Computed values

Mn3Se2Te (P-3m1), Bi substituting for Te, 1 in 6 / MACE-MPA-0 (machine-learned potential) / substitution energy E$_{sub}$ 1.03 eV
Cu3Au-type HfRh$_3$(111), 9.1 Å film / WC / electronic density of states near the Fermi level (within about 0.2 eV) 1.043 states/eV per atom
monoclinic YSc$_2$Al$_3$N$_6$ (Cm) / HSE06 / calculated max. energy gap near E$_F$ 2.077 eV / calculated energy gap between occupied and unoccupied states 2.077 eV
Si2CGe (R3m), neutral C-on-Ge antisite, 28-atom cell / PBE / average nearest-neighbor outward relaxation at the defect site -0.311 Å / largest atomic shift in the host crystal 0.330 Å
monoclinic TeO$_3$ (C2/m) / PBE+D3(BJ) / ε$_∞$ (isotropic average) 3.702 / long-wavelength index of refraction (isotropic average) 1.924
ZrSi2 (Cmcm) / PBEsol / electronic density of states near the Fermi level (within about 0.4 eV) 0.252 states/eV per atom
zinc-blende GaAs(110), 8.0 Å film / rev-vdW-DF2 / E$_{vac}$ − E$_{VBM}$ 5.10 eV [lab value: ionisation energy 5.56 eV ((110) face)]
hexagonal SrLa (P-6m2) / PBE+D3(BJ) (remark: doubtful: it includes the strain energy of another functional's geometry) / ΔH$_f$ 0.16 eV per atom
InGaN2 (R3m), neutral N vacancy (next to 3 Ga and 1 In), 28-atom cell / PBE+D4 / calculated max. energy gap near E$_F$ 1.345 eV / calculated energy gap between occupied and unoccupied states 0.000 eV [lab value: In0.5Ga0.5N (alloy, wurtzite, P63mc): band gap 1.75 eV (film, 295 K, optical absorption)]
trigonal WMoSe$_3$Te (P3m1), neutral $\mathrm{V_{Se}}$ (site 5 of 6), 36-atom cell / rev-vdW-DF2 / average nearest-neighbor outward relaxation at the defect site -0.072 Å / largest atomic shift in the host crystal 0.080 Å
cubic Te$_3$Se$_5$ (Pm-3m) / SevenNet-l3i5 (machine-learned potential) / Voigt–Reuss–Hill shear modulus 4.65 GPa / Hill-averaged Young's modulus 13.66 GPa / elastic constant C$_{11}$ 76.04 GPa / elastic constant C$_{12}$ 69.22 GPa / elastic constant C$_{44}$ 5.73 GPa / maximum phonon frequency at Γ (simulation cell) 136.6 cm-1
orthorhombic TaNbVN$_3$ (Amm2) / PBE (remark: doubtful: it includes the strain energy of another functional's geometry) / ΔH$_f$ -1.14 eV per atom
rhombohedral AuCuSn$_2$ (R3) / PET-MAD-S 1.6 (machine-learned potential) / K$_0$ 83 GPa
rock-salt YAs (Fm-3m), P substituting for As, 1 in 16 / MACE-MPA-0 (machine-learned potential) / substitution energy E$_{sub}$ -0.11 eV
orthorhombic Zr$_3$CN$_2$ (Immm) / PET-OMAD-S (machine-learned potential) / K$_0$ 232 GPa
GeS$_2$-II(110), 9.8 Å film / HSE06 / calculated bandgap 3.09 eV [lab value: bulk GeS2 (phase not stated): band gap 3.4 eV]
hexagonal HfMoN$_2$(11-20) (P-6m2), 8.9 Å film / PET-OMat-S (machine-learned potential) / surface energy per unit area 1.01 J m⁻²
orthorhombic NbW(010) (Cmmm), 4.5 Å film / PBE / work function 4.54 eV
β-TaNO(001) (P2$_1$/c), 10.3 Å film / PBEsol / electron affinity χ 5.18 eV
calcite-type manganous carbonate, neutral O interstitial, 40-atom simulation cell, with respect to the elemental phases / r2SCAN / formation enthalpy 2.62 eV
hexagonal TaC (P6$_3$mc) / vdW-DF-cx / electronic density of states near the Fermi level (within about 0.4 eV) 0.366 states/eV per atom
Ru8CuAl7 (I4/mmm), In substituting for Al (site 2 of 3), 1 in 14 / r2SCAN / electronic density of states near the Fermi level (within about 0.4 eV) 0.806 states/eV per atom
willemite-II Si3N4 (I-43d), neutral Si vacancy, 28-atom cell / PBE+D2 / net spin magnetic moment per cell 4 μ_B / max. atomic spin moment m$_s$ 0.427 μ_B
orthorhombic InGaP$_2$(100) (Pmn2$_1$), 6.0 Å film / PBEsol / E$_{vac}$ − E$_{VBM}$ 5.54 eV